[PBEsol+DMFT at 600 K with J = 0.31 eV, paramagnetic] Ba3Ru2O7 (space group I4/mmm), j: 0.31, double counting: following, bands: pbesol, kelvin: 600: calculated paramagnetic-phase band gap from dynamical mean-field theory = 0.0 eV, DMFT quasiparticle mass enhancement m*/mb = 1.73, γ_DMFT per f.u. = 46.7 mJ/(mol K²), maximum single-axis long-lived local moment of the paramagnetic phase from DMFT = 0.76 μ_B, maximum DMFT instantaneous local moment √⟨m_z²⟩ = 1.617 μ_B
[DFT-r2SCAN] MnPt2Al4 (space group R-3m), (01-15) surface: work function Φ = 4.4 eV
[r2SCAN+rVV10] BaSi2O2N2 (space group Pbcn): volume = 13 Å³ per atom [expt.: volume = 13.27 Å³/atom (diffraction)]
[DFT-r2SCAN] W2Al (space group P4_2/mnm): ΔHf = -0.1 eV per atom
[DFT-r2SCAN] Rh2CoSn (space group I4/mmm), (2 1 3) facet: specific surface energy = 1.7 J m-2
[r2SCAN+DMFT at 600 K with a fixed double counting, paramagnetic] kagome iron monostannide (space group P6/mmm): calculated paramagnetic-phase band gap from dynamical mean-field theory = 0.0 eV, maximum DMFT instantaneous local moment √⟨m_z²⟩ = 2.19 μ_B, maximum single-axis long-lived local moment of the paramagnetic phase from DMFT = 1.53 μ_B [expt.: band gap = 0 eV (metallic, no gap)]
[DFT-r2SCAN] Mo2Co21B6 (space group Fm-3m): D_calc = 8.81 g/cm^3, formation energy with respect to competing phases = 31 meV/atom, cohesion energy = 5.22 eV per atom, electronic DOS g(EF) = 0.76 per eV per atom
[r2SCAN+rVV10] Tl3Bi (space group P63/mmc): volume = 31 Å³ per atom
[r2SCAN+U+rVV10] Mg4VO5 (space group I4/m): volume = 9 Å³ per atom
[G₀W₀@r2SCAN] Mg2ZnTe3 (space group Cc): calculated minimum direct gap minus fundamental gap from G0W0, excluding exciton binding = 0.00 eV
[DFT-r2SCAN] half-Heusler ScPtSb: bulk modulus = 124 GPa
[DFT-r2SCAN] K8Sb2Se (space group Immm): total magnetic moment per atom = 0.0 μB per atom
[r2SCAN, quasi-harmonic to first order] Sc3Au4Zn2 (space group Amm2): mean linear thermal expansion coefficient at 300 K from r2SCAN = 13.8 ×10⁻⁶ K⁻¹, mean linear CTE (300–1000 K, r2SCAN) = 14.3 ×10⁻⁶ K⁻¹, Grüneisen γ (300 K, r²SCAN) = 1.97, r2SCAN thermal pressure coefficient at 300 K = 4.35 MPa/K
[G₀W₀@r2SCAN (with r2SCAN's spin-orbit coupling added)] Mg2HgTe2Se (space group Cmc2_1): smallest direct bandgap in single-shot GW (G₀W₀) with spin–orbit effects = 2.43 eV, calculated difference between the direct and fundamental band gaps (G0W0+SOC) = 0.00 eV
[the RPA on formation and cohesion (on r2SCAN's orbitals)] magnesium acetylide (space group P4_2/mnm): cohesive energy E_coh from ACFDT-RPA = 5.01 eV per atom, RPA energy of formation ΔEf = 0.18 eV per atom [expt.: formation enthalpy = 87.86 kJ/mol (tetragonal, 298.15 K)]
[DFT-r2SCAN] NaPd5Si2 (space group Immm), (0 1 1) facet: specific surface energy = 1.2 J m-2
[DFT-r2SCAN] BaLaZnRuO6 (space group P1), (0 0 1) facet (remark: may be polar): specific surface energy = 1.1 J m-2
[DFT-r2SCAN] MgRh2Ge (space group Fm-3m): volume = 14 Å³ per atom
[DFT-r2SCAN] FeCo4In5 (space group P4/mmm): volume = 16 Å³ per atom
[DFT-r2SCAN] LaCo2Ge2 (space group I4/mmm): ΔHf = -0.5 eV per atom
[DFT-r2SCAN] MnAl3 (space group P-1): D_calc = 3.75 g/cm^3, formation energy with respect to competing phases = 90 meV/atom, cohesion energy = 3.63 eV per atom, electronic DOS g(EF) = 0.35 per eV per atom [expt.: MnAl3 (phase not stated): density = 3.896 g/cm³ (X-ray)]
[a photovoltaic cell's simulation (drift-diffusion, with HSE06's gap and AMSET on r2SCAN's bands)] Hg2CdS3 (space group Cc): PCE under a 520 nm laser = 17.7 %, PV cell fill factor under monochromatic laser light at 520 nm = 75 %, Isc per watt of incident laser power at 520 nm = 413 mA/W, open-circuit photovoltage under laser excitation at 520 nm = 0.57 V
[diffusion Monte Carlo on cohesion (with LDA's fixed nodes)] margarite (CaAl4Si2O10(OH)2): DMC cohesive energy = 6.02 eV per atom
[DFT-r2SCAN] Fe5Ga2Si (space group I4/mmm), (112) surface: work function Φ = 4.3 eV